First-principles data

When T′-La$_4$Ni$_3$O$_8$ (-1% biaxial strain in the (100) plane) is calculated with DFT-PBE, the unit cell dimension c is 26.06 Å, the density is 6.975 g/cm³, the avg. NN distance r$_{NN}$ is 2.149 Å, the shortest La–neighbor distance in the first coordination shell is 2.354 Å, the longest La bond length in the first coordination shell is 2.638 Å and the ε$_{zz}$ (z normal to the (100) plane) is 0.713 %. When unstrained La4Ni3O8 (I4/mmm) is measured, a = 3.97, c = 26.092 Å (single crystal, 295 K, synchrotron single-crystal XRD).
When α-Pt$_2$Si (+3.6% uniaxial strain along [100]) is calculated with DFT-PBEsol, the unit cell dimension c is 5.904 Å, the density is 15.01 g/cm³, the avg. NN distance r$_{NN}$ is 2.437 Å, the shortest Pt–neighbor distance in the first coordination shell is 2.437 Å, the longest Pt bond length in the first coordination shell is 2.991 Å and the strain averaged over the two transverse directions is -1.349 %. Experimentally, unstrained Pt2Si (I4/mmm) has a density of 16.268 g/cm³ (X-ray). Experimentally, unstrained Pt2Si (ZrH2 type, I4/mmm) has a = 3.93, c = 5.92 Å.
We ran DFT-PBE on rhombohedral CuInSSe (R3m) (-0.5% uniaxial strain along [11-20]) and found that its unit cell dimension c is 20.13 Å, its density is 5.122 g/cm³, its avg. NN distance r$_{NN}$ is 2.442 Å, its shortest Se–neighbor distance in the first coordination shell is 2.661 Å, its longest Se bond length in the first coordination shell is 2.674 Å and its strain averaged over the two transverse directions is 0.157 %.
We ran DFT-PBEsol on tetragonal BaFe$_2$P$_2$ (I4/mmm) (-3% biaxial strain in the (100) plane) and found that its unit cell dimension c is 11.77 Å, its density is 6.183 g/cm³, its avg. NN distance r$_{NN}$ is 2.375 Å, its shortest Fe–neighbor distance in the first coordination shell is 2.157 Å, its longest Fe bond length in the first coordination shell is 2.200 Å and its ε$_{zz}$ (z normal to the (100) plane) is 1.964 %. Experimentally, unstrained BaFe2P2 (I4/mmm) has a = 3.84, c = 12.442 Å (diffraction).
We ran DFT-PBE on ScTe2Sb3Se (R3m) (-1% biaxial strain in the (10-10) plane) and found that its unit cell dimension c is 39.12 Å, its density is 6.051 g/cm³, its avg. NN distance r$_{NN}$ is 2.939 Å, its shortest Sb–neighbor distance in the first coordination shell is 2.853 Å, its longest Sb bond length in the first coordination shell is 3.278 Å and its ε$_{zz}$ (z normal to the (10-10) plane) is 1.147 %.
We ran DFT-PBEsol on rhombohedral ordered Sn$_{0.25}$Ge$_{0.125}$Si$_{0.625}$ (R3m) (-1% biaxial strain in the (100) plane) and found that its unit cell dimension c is 78.89 Å, its density is 4.002 g/cm³, its avg. NN distance r$_{NN}$ is 2.410 Å, its shortest Sn–neighbor distance in the first coordination shell is 2.520 Å, its longest Sn bond length in the first coordination shell is 2.623 Å and its ε$_{zz}$ (z normal to the (100) plane) is 0.582 %.
When rhombohedral Co$_2$NiRuSi$_8$ (R3m) (+1% biaxial strain in the (10-10) plane) is calculated with DFT-PBE, the unit cell dimension c is 39.05 Å, the density is 5.104 g/cm³, the avg. NN distance r$_{NN}$ is 2.322 Å, the shortest Si–neighbor distance in the first coordination shell is 2.267 Å, the longest Si bond length in the first coordination shell is 2.791 Å and the ε$_{zz}$ (z normal to the (10-10) plane) is -1.034 %.
We ran DFT-PBE on orthorhombic O$_6$Pb$_2$TiZr (Amm2) (remark: doubtful) and found that its unit cell dimension c is 8.879 Å.
When hexagonal HfSe$_2$Te$_2$W (P-6m2) (-2% uniaxial strain along [11-20]) is calculated with r²SCAN+D3(BJ), the unit cell dimension c is 13.73 Å, the density is 8.692 g/cm³, the avg. NN distance r$_{NN}$ is 2.690 Å, the shortest Se–neighbor distance in the first coordination shell is 2.576 Å, the longest Se bond length in the first coordination shell is 2.605 Å and the strain averaged over the two transverse directions is 0.779 %.
When CuAu-ordered In$_{0.5}$Ga$_{0.5}$Sb (+1.6% uniaxial strain along [100]) is calculated with DFT-PBEsol, the unit cell dimension c is 6.286 Å, the density is 5.593 g/cm³, the avg. NN distance r$_{NN}$ is 2.711 Å, the shortest Ga–neighbor distance in the first coordination shell is 2.676 Å, the longest Ga bond length in the first coordination shell is 2.690 Å and the strain averaged over the two transverse directions is -0.435 %.
When HgZnSeTe (R3m) (-2% biaxial strain in the (10-10) plane) is calculated with DFT-PBEsol, the unit cell dimension c is 20.91 Å, the density is 7.048 g/cm³, the avg. NN distance r$_{NN}$ is 2.570 Å, the shortest Se–neighbor distance in the first coordination shell is 2.533 Å, the longest Se bond length in the first coordination shell is 2.612 Å and the ε$_{zz}$ (z normal to the (10-10) plane) is 2.249 %.
When Ca3BN3 (P4/mmm) (+2.25% uniaxial strain along [100]) is calculated with DFT-PBEsol, the unit cell dimension c is 8.022 Å, the density is 2.828 g/cm³, the avg. NN distance r$_{NN}$ is 1.895 Å, the shortest N–neighbor distance in the first coordination shell is 1.354 Å, the longest N bond length in the first coordination shell is 2.517 Å and the strain averaged over the two transverse directions is -0.469 %. Measurements on unstrained Ca3BN3 (P4/mmm) find a = 3.549, c = 8.214 Å (diffraction).